| Formula | Space group | lab value | Method | Remark | ω$_{max}$(Γ) [cm^-1] |
|---|---|---|---|---|---|
| ZnCrTeO$_{6}$ | P-31c, No. 163 | - | DFT (r2SCAN) | without LO-TO splitting | 719 |
| SrPdP2O7 | Imma | - | DFT (r2SCAN) | has imaginary modes; without LO-TO splitting | 1236 |
| Pt$_{3}$TeS$_{8}$ | R-3m, No. 166 | - | r²SCAN+rVV10 | has imaginary modes; without LO-TO splitting | 338 |
| C$_{12}$H$_{24}$Br$_{2}$CaN$_{6}$O$_{7}$ | C2, No. 5 | - | r²SCAN+rVV10 | without LO-TO splitting | 3680 |
| Ca3PtO6 | R-3 | - | DFT (r2SCAN) | without LO-TO splitting | 674 |
| CuNiF$_{2}$ | R-3m, No. 166 | - | r²SCAN+U+rVV10 | has imaginary modes; without LO-TO splitting | 472 |
| GdFeO3-type lanthanum titanium trioxide | - | highest zone-centre phonon = 655 cm⁻¹ (300 K, polarized micro-Raman) | PBEsol+U | without LO-TO splitting | 667 |
| potassium jarosite (KFe$_{3}$(SO$_{4}$)$_{2}$(OH)$_{6}$) | - | - | r²SCAN+U | without LO-TO splitting | 3600 |
| CaAlSiO$_{4}$F | C2/c, No. 15 | - | DFT (r2SCAN) | without LO-TO splitting | 979 |
| vaterite calcium carbonate | C2/c, No. 15 | CaCO3 (Pnma): highest zone-centre phonon = 1575 cm⁻¹ (298 K, Raman spectroscopy) | DFT (r2SCAN) | has imaginary modes; without LO-TO splitting | 1573 |
| LiLa$_{2}$MoO$_{6}$ | P2$_{1}$/c, No. 14 | - | r²SCAN+U | without LO-TO splitting | 715 |
| HfRuGe | P-62m | - | DFT (r2SCAN) | has imaginary modes; without LO-TO splitting | 286 |
| AlNb$_{3}$(PO$_{4}$)$_{6}$ | R3, No. 146 | - | DFT (r2SCAN) | without LO-TO splitting | 1325 |
| Zn$_{2}$OSe | I-42d, No. 122 | - | DFT (r2SCAN) | without LO-TO splitting | 457 |
| Ca$_{3}$IrN$_{3}$ | Cmcm, No. 63 | - | DFT (r2SCAN) | without LO-TO splitting | 764 |
| Tl(NH$_{3}$)$_{2}$Cl | C2/c, No. 15 | - | r²SCAN+rVV10 | without LO-TO splitting | 3562 |
| strontium zinc tungstate (Sr$_{2}$ZnWO$_{6}$) | I4/m, No. 87 | Sr2ZnWO6 (P21/c): highest zone-centre phonon = 855 cm⁻¹ (powder, Raman) | DFT (r2SCAN) | without LO-TO splitting | 846 |
| BiMgO$_{3}$ | R3, No. 146 | - | DFT (r2SCAN) | without LO-TO splitting | 602 |
| manganese thiophosphate (MnPS$_{3}$) | P-31m, No. 162 | MnPS3 (C2/m): highest zone-centre phonon = 580.6 cm⁻¹ (293 K, Raman) | PBEsol+U | without LO-TO splitting | 561 |
| YAg$_{2}$BiS$_{4}$ | P2/m, No. 10 | - | DFT (r2SCAN) | without LO-TO splitting | 275 |
| MgRhF$_{6}$ | R-3, No. 148 | - | PBEsol+U | without LO-TO splitting | 622 |
| CaLaPS | R3m | - | r²SCAN+rVV10 | without LO-TO splitting | 280 |
| BaGeMoO6 | P312 | - | DFT (r2SCAN) | has imaginary modes; without LO-TO splitting | 776 |
| La$_{2}$Ti$_{4}$O$_{11}$ | C2/c, No. 15 | - | DFT (r2SCAN) | without LO-TO splitting | 813 |
| YVF$_{5}$ | C2/c, No. 15 | - | r²SCAN+U | without LO-TO splitting | 550 |
| SrIn$_{2}$Se$_{2}$S$_{2}$ | Cccm, No. 66 | - | r²SCAN+rVV10 | without LO-TO splitting | 349 |
| MgMn(SeO$_{4}$)$_{2}$ | I-4m2, No. 119 | - | r²SCAN+U | without LO-TO splitting | 891 |
| antimony(III) oxide fluoride (SbOF) | Pnma, No. 62 | - | r²SCAN+rVV10 | has imaginary modes; without LO-TO splitting | 721 |
| strontium metaborate (SrB$_{2}$O$_{4}$) | P2$_{1}$/c, No. 14 | - | DFT (r2SCAN) | without LO-TO splitting | 1199 |
| rock-salt PbTe | Fm-3m | highest zone-centre phonon = 18 cm⁻¹ (rock salt, 5 K, optical spectroscopy) | r²SCAN+rVV10 | without LO-TO splitting | 35 |
| Mg$_{3}$Ti$_{2}$Al$_{18}$ | Fd-3m, No. 227 | - | DFT (r2SCAN) | without LO-TO splitting | 448 |
| TiVF$_{6}$ | Fm-3m, No. 225 | - | r²SCAN+U | has imaginary modes; without LO-TO splitting | 556 |